Y2MgAs2Te(001) (P4/nmm) / r²SCAN / vacuum work function: 4.78 eV
Sc7B2N5H2 (R3m) / r²SCAN / formation energy: -1.66 eV atom⁻¹
Hf5Ge2B8 (P-6m2) / PBEsol / formation energy: -0.92 eV atom⁻¹
Ca4Bi9CdSbO30 (P3), (0001) surface / r2SCAN+rVV10 / χ (semilocal DFT): 6.71 eV / semilocal IP: 8.07 eV
HfCuSb2 (I-42d) / HSE06+D3 / V/N: 20.6 Å^3/atom
LaBiO2Se (Amm2) / r²SCAN / density ρ: 7.57 g/cm³ / E_coh: 5.08 eV atom⁻¹
Ta13O33 (C2) / HSE06 / theoretical energy band gap: 2.18 eV
ordered Cs0.5K0.5Ca3SiAs (P2/m) / r²SCAN / K0: 20 GPa
double perovskite Ba2ScSbO6 / G₀W₀@r2SCAN / quasi-particle gap from single-shot GW: 6.08 eV [lab value: band gap 4.2 eV (powder, diffuse reflectance)]
KPd2 (P6_3/mmc) / r²SCAN / shear modulus: 27 GPa / modulus of elasticity in tension: 73 GPa
CeCoO4 (I41/a) / r2SCAN+U / magnetic moment: 0.00 μB per atom
KNaBiS2 (P-1) / r²SCAN / ε∞ (r2SCAN): 5.05
Ra2InPaO6 (P4/mmm) / r²SCAN / theoretical smallest direct band-gap energy Eg,dir: 3.02 eV
Ni7Pt4Te (I4/mmm), (001) surface / r²SCAN / surface energy γ: 0.09 J/m^2
Li2Ni4O5 (P-3m1) / r2SCAN+U+rVV10 / magnetic moment: 0.00 μB per atom
ZnGeO3 (C2/c) / r²SCAN / theoretical energy band gap: 2.58 eV
RbScHf2Se6 (P-31m) / r2SCAN+rVV10 / V/N: 31.5 Å^3/atom
Cs2GaNbSe5 (C2), elements: metals / r2SCAN+rVV10 / minimum anti-site pair energy: 1.65 eV
Ag2Nb2MoO8F2 (Aem2), (010) surface / r2SCAN+rVV10 / semilocal IP: 8.46 eV / χ (semilocal DFT): 6.78 eV
NaCa4Ag2Te6 (P-3m1) / r²SCAN / K0: 34 GPa
La15AgO24 (I4/m) / derived from HSE06, and from the study of doping limits (r2SCAN, against HSE06's band edges) / doping-limit window width: 1.47 eV
GaClF2 (P-1), (001) surface / r2SCAN+rVV10 / semilocal IP: 8.21 eV / χ (semilocal DFT): 4.58 eV
ZnGeMoO6 (P4_2nm) / HSE06 / V/N: 10.4 Å^3/atom
NaHg2 (P6/mmm) / r²SCAN / formation energy: -0.27 eV atom⁻¹ [lab value: formation enthalpy -18.5 kcal/mol]
MnHf2N4 (Fd-3m) / r²SCAN / maximum on-site magnetic moment: 2.78 Bohr magnetons / μ0M: 0.41 T / magnitude of the spin polarisation of the Fermi-level density of states: 100 % / energy gain of the FM state over the most stable alternative spin configuration: 28 meV per magnetic atom
RbBaInP2 (C2/m) / r2SCAN+rVV10 / V/N: 31.6 Å^3/atom
MgMo3Te4 (P-1) / r²SCAN / formation energy: -0.43 eV atom⁻¹
MoBe12(001) (I4/mmm) / r²SCAN / surface energy γ: 2.57 J/m^2
Cu3MoAsSe3 (R3m) / r²SCAN / density ρ: 5.70 g/cm³ / decomposition energy ΔEd (compound minus competing phases): 10 meV per atom / E_coh: 3.80 eV atom⁻¹
perovskite cadmium titanate (Pnma) / r²SCAN / formation energy: -2.52 eV atom⁻¹ [lab value: CdTiO3 (R-3): formation enthalpy -1231 kJ/mol, or -2.551 eV/atom (298 K, Barin's thermochemical tables)]
Ba9Pd6O2(01-12) (R3) / r²SCAN / surface energy γ: 0.50 J/m^2
LaCeTiO5 (P2_1/m) / HSE06 / theoretical energy band gap: 2.28 eV